Simulation summary

In3Al3P3SbAs2 (space group Pm) by HSEsol => calculated E_g 0.58 eV
FeAl (space group Pm-3m), (110) surface, 16.3 Å film by PBE => calculated E_g 0.00 eV [experiment: bulk FeAl (Pm-3m): band gap = 0 eV (metallic, no gap)]
ε-In₂S₃ by PBE => calculated E_g 0.59 eV [experiment: In2S3 (β, I41/amd): band gap = 2.0 eV (direct)]
YbH2 (space group Pnma) by HSE06 (remark: 4f levels left out) => calculated E_g 3.76 eV
ordered NbSTe₀.₅Se₀.₅, ultrathin sheet by HSEsol => calculated E_g 0.00 eV
B1 AlN(110), 10.0 Å thick by LAK => calculated E_g 1.61 eV [experiment: bulk AlN (phase not stated): band gap = 6.28 eV (5 K, direct, optical absorption)]
monoclinic In₄N₃As (space group Cm, monoclinic) by PBEsol => calculated E_g 0.00 eV
rock-salt YN(110), 6.9 Å thick by HSE06 => calculated E_g 1.71 eV [experiment: bulk YN (Fm-3m): band gap = 1.5 eV]
tetragonal Ti₂CN(110) (space group P4/mmm, tetragonal), 10.7 Å thick by r²SCAN => calculated E_g 0.00 eV
ordered Hf₀.₅Zr₀.₅Te₀.₇₅S₀.₅Se₀.₇₅, ultrathin sheet by HSE06 (remark: doubtful: the step to a band edge, which was taken from another method's bands, may not hold here) => calculated E_g 0.00 eV
trigonal ordered Sc₀.₅Ga₀.₅N(112̄0) (space group P3m1, trigonal), 10.2 Å thick by HSE06 => calculated E_g 2.90 eV
chalcopyrite CuInSe₂(110), 6.1 Å thick by r²SCAN => calculated E_g 0.96 eV [experiment: bulk CuInSe2 (chalcopyrite, I-42d): band gap = 1.04 eV (300 K)]
hcp Hf(101̄0) (space group P6₃/mmc, hexagonal), 21.9 Å thick by LDA => calculated E_g 0.00 eV [experiment: bulk Hf (hcp, P63/mmc): band gap = 0 eV (a metal, no gap)]
orthorhombic HfSnO₄(010) (space group Cmmm, orthorhombic), 13.6 Å thick by LDA => calculated E_g 1.69 eV
orthorhombic In₄Se₃(100) (space group Pnnm, orthorhombic), 12.1 Å thick by PBE => calculated E_g 0.20 eV [experiment: bulk In4Se3 (Pnnm): band gap = 0.86 eV (single crystal, (100) face, 15 K, ultraviolet photoemission)]
orthorhombic Sb₂Te₃ (space group Pnma, orthorhombic), ultrathin sheet, layer count 1 by HSE06@PBE => calculated E_g 1.20 eV [experiment: bulk Sb2Te3 (R-3m): band gap = 0.3 eV (300 K)]
hexagonal MgYAg (space group P6̄2m, hexagonal) by PBEsol => calculated E_g 0.00 eV
trigonal ordered In₀.₅Ga₀.₅P (space group P3m1, trigonal) by HSE06@PBE => calculated E_g 1.18 eV [experiment: In0.5Ga0.5P (phase not stated): band gap = 1.8 eV]
alpha-cristobalite GeO2 (space group P41212), (001) surface, 7.3 Å film by HSE06@PBE => calculated E_g 3.90 eV [experiment: bulk GeO2 (rutile, P42/mnm): band gap = 4.68 eV]
wurtzite CdS (space group P63mc) by HSE06@PBE => calculated E_g 2.12 eV [experiment: band gap = 2.4 eV (295 K)]
orthorhombic Ta₂O₅(110) (space group Cmmm, orthorhombic), 14.9 Å thick by HSE06@PBE => calculated E_g 4.13 eV [experiment: bulk Ta2O5 (Amm2): band gap = 4.0 eV (powder, diffuse reflectance)]
ordered SnS₀.₅Se₀.₅, ultrathin sheet by HSE06@PBE => calculated E_g 1.23 eV
trigonal SnSi₂CGe₂(112̄0) (space group P3m1, trigonal), 7.6 Å thick by HSEsol => calculated E_g 0.45 eV
orthorhombic ZrGeO₄(100) (space group Cmmm, orthorhombic), 13.1 Å thick by PBEsol => calculated E_g 1.14 eV
zabuyelite (Li₂CO₃), (001)-oriented surface, 8.7 Å thick by HSE06@PBE => calculated E_g 6.73 eV [experiment: bulk Li2CO3 (C2/c): optical gap = 7.5 eV (roughly, between 7.1 and 7.6 eV by the onset's assumed shape, at 295 K, by reflection electron energy loss spectroscopy)]
InGaSc3AlN6 (space group Cm) by PBEsol => calculated E_g 2.20 eV
orthorhombic ordered Cd₀.₅Zn₀.₅O (space group Cmmm, orthorhombic) by PBEsol => calculated E_g 0.00 eV
rhombohedral ordered AlP₀.₄As₀.₆(112̄0) (space group R3m, rhombohedral), 4.0 Å thick by vdW-DF2 => calculated E_g 2.30 eV
B1 CsCl by r2SCAN+D3(BJ) => calculated E_g 5.61 eV [experiment: CsCl (Pm-3m): band gap = 8.1 eV]
cubic MnS₂(001) (space group Pa3̄, cubic), 5.4 Å thick by r²SCAN => calculated E_g 0.00 eV
PbSi2Ge3 (space group P3m1), (11-20) surface, 4.1 Å film by PBEsol => calculated E_g 0.00 eV
cubic PdRu₃(111) (space group Pm3̄m, cubic), 4.4 Å thick by r2SCAN+rVV10 => calculated E_g 0.00 eV